First-principles data

SrMgSnSe4 (space group Fdd2, No. 43) | r2SCANh | lattice constant a: 21.943 Å | unit cell dimension b: 22.105 Å | c: 13.468 Å [experimental value: a = 21.76, b = 21.858, c = 13.406 Å (293 K, diffraction, on the paper's own axes)]
gadolinium gallium garnet (GGG) | PBEsol | lattice constant a: 12.349 Å [experimental value: a = 12.383 Å (cubic, single crystal)]